First-principles data

* BaCl2·2H2O (space group P4/nmm): DFT (r2SCAN) ΔEf -1.7 eV per atom [lab value: BaCl2(H2O)2 (P21/c): formation enthalpy -1461.7 kJ/mol (298.15 K)]
* BaYCuTe3 (space group Cmcm): DFT (r2SCAN) ΔEf -1.5 eV per atom
* PbPdF6 (space group R-3): DFT (r2SCAN) crystallographic density Dx 6.85 g/cm^3, E_compound − E_competing phases -51 meV atom⁻¹, atomization energy per atom 3.47 eV per atom
* Mg3Ti6C2N7 (space group I41/a): DFT (r2SCAN) modulus of rigidity 183 GPa, E 433 GPa
* CrSn2 (space group C2/c): DFT (PBE) largest atomic magnetic moment 2.19 μ_B, saturation magnetic polarisation Js 0.00 T, absolute DOS spin polarization at EF 0.0 %
* VOF (space group P21/c): DFT (PBE) modulus of rigidity 63 GPa, E 167 GPa
* LiMnPO4 (space group Pnma): DFT (r2SCAN) ΔEf -2.4 eV per atom
* CaY2Te4 (space group P-3m1): r2SCAN+rVV10 total magnetic moment per atom 0.0 μB/atom
* HgCoSe2 (space group I-42d): hybrid DFT (HSE06) theoretical Eg^dir 2.10 eV
* La2HfO4Te (space group P4/mmm): DFT (PBE) ΔEf -3.0 eV per atom
* Ag3SbTe3 (space group R-3): r2SCAN+rVV10 crystallographic density Dx 7.23 g/cm^3, E_compound − E_competing phases 36 meV atom⁻¹, atomization energy per atom 2.89 eV per atom
* LuPtGe (space group Pnma): DFT (r2SCAN) crystallographic density Dx 13.24 g/cm^3, E_compound − E_competing phases -84 meV atom⁻¹, atomization energy per atom 5.81 eV per atom, density of states at the Fermi level 0.34 per eV per atom
* Li2MnVF6 (space group R3): r2SCAN+U total magnetic moment per atom 0.0 μB/atom
* HgGa2Se4 (space group I-42m): an optimally tuned hybrid with spin-orbit coupling theoretical band gap 1.8 eV [lab value: HgGa2Se4 (I-4): band gap 1.8 eV (powder, 295 K, diffuse reflectance)]
* BeHfO3 (space group R-3c): DFT (r2SCAN) crystallographic density Dx 7.49 g/cm^3, E_compound − E_competing phases 125 meV atom⁻¹, atomization energy per atom 7.08 eV per atom
* K2NaTlAs2 (space group Ibam): HSEsol theoretical band gap 0.9 eV
* Cr2F7 (space group Imma): r2SCAN+U volume per atom 13 Å³/atom
* PtSbS (space group P213): DFT (PBE) ΔEf -0.4 eV per atom
* clinocervantite (SbO2), nonmagnetic calculation: DFT (r2SCAN) ΔEf -1.5 eV per atom [lab value: Sb2O4 (phase not stated): formation enthalpy -907.5 kJ/mol (298 K)]
* Pt2SBr2 (space group P6222): DFT (PBE) ΔEf -0.2 eV per atom
* SeS (space group C2): r2SCAN+rVV10 crystallographic density Dx 3.58 g/cm^3, E_compound − E_competing phases 27 meV atom⁻¹, atomization energy per atom 2.86 eV per atom [lab value: SeS (phase not stated): density 3.2 g/cm³]
* Ra2MnSiO6 (space group P21): r2SCAN+U volume per atom 16 Å³/atom
* YHBr2 (space group P63/mmc): G0W0@r2SCAN, before the exciton theoretical G₀W₀ quasiparticle gap (excitonic effects neglected) 5.58 eV
* Cs2TlSrBr5 (space group P21): DFT (r2SCAN) theoretical Eg^dir 4.20 eV
* LiCoO2 (space group I41/amd), nonmagnetic calculation: r2SCAN+U volume per atom 8 Å³/atom [lab value: LiCoO2 (R-3m): volume 8.04 Å³/atom (298 K, diffraction)]
* NaBO2 (space group P21/c): hybrid DFT (HSE06) theoretical Eg^dir 6.05 eV
* TiCrAs2 (space group P-3m1): DFT (r2SCAN) theoretical band gap 0.0 eV
* Li2Au3Zn2 (space group I213): DFT (PBE) volume per atom 17 Å³/atom
* glaserite-type K3TmV2O8: hybrid DFT (HSE06) (remark: 4f levels left out) theoretical band gap 5.0 eV
* YCu5S4 (space group P-1), nonmagnetic calculation: DFT (PBE) theoretical band gap 1.1 eV
* RbAlGe3O8 (space group P42/m): r2SCAN+rVV10 volume per atom 11 Å³/atom
* Ca3Ru4Ge4 (space group I-43m): DFT (r2SCAN) crystallographic density Dx 6.27 g/cm^3, atomization energy per atom 4.83 eV per atom, density of states at the Fermi level 0.35 per eV per atom